formula  space group  system  functional  remark  result  observed
La2PbSnO6  R-3  neutral O vacancy, 30-atom cell  AM05  -  computed width of the largest electronic gap close to EF 1.682 eV; computed E_gap (HOMO-LUMO) 1.682 eV  -
ordered InSb0.25As0.75  P-43m  -  revPBE  -  mean atomic volume 32.1 Å³ per atom  -
ordered Ge1.5Si1.5N4  C2  substitutional carbon on the nitrogen site (site 2 of 4), 1 of 16 replaced  MACE-MPA-0+D3(BJ) (machine-learned potential)  -  substitution energy 2.46 eV  -
ZnCdMg2O4  P4/mmm  neutral oxygen vacancy (next to 4 Mg and 2 Zn), 32-atom host supercell, chemical potentials taken from the elemental phases  PBE+D4  -  formation energy 5.45 eV  -
Bi2Se  P-3m1  -  PBEsol  doubtful  density of electronic states g(E) within roughly 0.4 eV on either side of the Fermi level 0.454 states/eV per atom  -
orthorhombic germanium(II) sulfide  -  sheet, 2-layer  LDA  -  ionization potential 5.30 eV  GeS (orthorhombic (GeS-type, Pnma)): ionisation energy 5.7 eV (photoemission)
diamond-cubic Ge  Fd-3m  (111) surface, 13.0 Å film, hydrogen-capped  LDA  -  CBM depth below vacuum 4.15 eV  -
AlBN2  P-4m2  Zn substituting for Al, 1 in 8  r2SCAN  -  maximum spin magnetic moment on a single atom 0.129 μ_B  -
Si2CGe  P-4m2  substitutional arsenic on the germanium site, 1 of 8 replaced  PBE  -  density of electronic states g(E) within roughly 0.4 eV on either side of the Fermi level 0.139 states/eV per atom  -
ε-molybdic anhydride  -  substitutional nitrogen on the oxygen site (2-fold site), x_N = 16.7%  rev-vdW-DF2  -  lattice constant a 3.960 Å; unit cell dimension b 3.725 Å; lattice constant c 7.241 Å; avg. dopant–NN distance 1.833 Å; ΔV/V (per-atom volumes) 1.774 %  -
Ga13Ge2  R-3m  substitutional chlorine on the gallium site (next to 2 Ge), 1 of 26 replaced  PBE  doubtful  density of electronic states g(E) within roughly 0.4 eV on either side of the Fermi level 0.271 states/eV per atom  -
Ag3LiC2O6  P1  -  PBEsol  -  electron band mass 0.96 m0  -